Simulation summary

When the (110) surface of NaCl (t$_{film}$ = 4.0 Å) is calculated with DFT (PBE), the theoretical smallest direct gap is 4.503 eV. In experiments on bulk NaCl (Fm-3m), the band gap is 8.5 eV.

When the (110) surface of cubic K$_2$SiF$_6$ in #225 (t$_{film}$ = 8.8 Å) is calculated with r2SCAN meta-GGA, the theoretical smallest direct gap is 7.712 eV. As measured, bulk K2SiF6 (Fm-3m) has an optical gap of 9.6 eV (powder, 7.3 K, exciton peak in synchrotron VUV luminescence excitation spectrum).